First-principles data

Task: estimate the HSE06 hybrid DFT result for Ge_O in rhombohedral Fe₂O₃ (R-3c) (1 out of 24).
Answer: density of states within about 0.4 eV of the Fermi energy 0.030 states/eV per atom, spin polarisation near the Fermi level -86.82 %, net spin magnetization integrated over the cell 40 Bohr magnetons and highest spin moment of any atom 4.022 Bohr magnetons

Q: What does r2SCAN meta-GGA give for the (100) surface of ZrNi5B2 (Immm) (5.1 Å film)?
A: The ⟨dNN⟩ is 2.065 angstrom, the z_max − z_min of the slab's atomic positions is 3.478 angstrom and the shortest interatomic distance is 1.969 angstrom.

Q: What does GGA-PBEsol give for TaMo2 (Fd-3m)?
A: The formation enthalpy is 0.1 eV per atom.

Q: What does DFT-LDA give for Mn4ZnN3 (P63/mmc)?
A: The density of states within about 0.4 eV of the Fermi energy is 0.656 states/eV per atom, the spin polarisation near the Fermi level is 7.55 % and the highest spin moment of any atom is 3.127 Bohr magnetons.

Q: What does SCAN+rVV10 give for Nb_Bi in rhombohedral Ba₂BiTaO₆ (R-3) (1 out of 4)?
A: The theoretical width of the largest electronic gap close to EF is 1.321 eV and the theoretical highest occupied to lowest unoccupied eigenvalue gap is 0.235 eV.
When Ba2BiTaO6 (R-3) is measured, the band gap is 3.2 eV (film, 40 nm, optical absorption).

Task: estimate the GGA-PBEsol result for a neutral Al vacancy (site 2 of 4) in Al7P6As (Imm2) (28-atom cell, from the pure elements).
Answer: defect formation enthalpy ΔHf 5.1 eV

Q: What does MACE-MPA-0 (machine-learned potential) give for SrCaGeO4 (Cmcm)?
A: The B0 is 130 GPa.

Task: estimate the WC result for a tetragonal Sc₄CoNi₃(110) slab (P4/mmm) (11.0 Å thick film) (remark: doubtful).
Answer: density of states within about 0.2 eV of the Fermi energy 0.716 states/eV per atom

Task: estimate the PET-OMAD-S (machine-learned potential) result for a monoclinic Sr₅Ca₂(001) slab (C2/c) (10.6 Å thick film).
Answer: γ_surf 0.4 J/m²

Q: What does DFT-LDA give for an orthorhombic NaCa₃Bi₂H(100) slab (Immm) (6.9 Å thick film) (remark: doubtful: it includes the strain energy of another functional's geometry)?
A: The γ_surf is 1.0 J/m².

Q: What does PET-OMat-S (machine-learned potential) give for rhombohedral Fe₃CoNi₄ (R3m)?
A: The formation enthalpy is 0.0 eV per atom.

Q: What does GGA-PBEsol give for Hf substituting for Pb in rock-salt PbSe (Fm-3m) (6.25% Hf) (remark: doubtful: the moment doesn't fit the electron count, so bands are partly filled on this k-mesh)?
A: The net spin magnetization integrated over the cell is 0.750 Bohr magnetons and the highest spin moment of any atom is 0.072 Bohr magnetons.

Q: What does PET-OMat-S (machine-learned potential) give for Zr2Ni2Ag (P4/mbm)?
A: The B0 is 127 GPa.

Task: estimate the GGA-PBEsol result for a neutral Sn vacancy (site 1 of 4) in Sn2Ge5 (P1) (28-atom cell, Sn-rich).
Answer: defect formation enthalpy ΔHf 1.9 eV

Q: What does rMS-RPBEl give for a trigonal MgCd₂Se₂Te(11-20) slab (P3m1) (6.6 Å thick film) (remark: doubtful: it includes the strain energy of another functional's geometry)?
A: The γ_surf is 0.2 J/m².

Task: estimate the HISS result for V_N⁰ in rhombohedral Hf₈C₅N₃ (R-3m) (supercell size: 32 atoms).
Answer: density of states within about 0.4 eV of the Fermi energy 0.172 states/eV per atom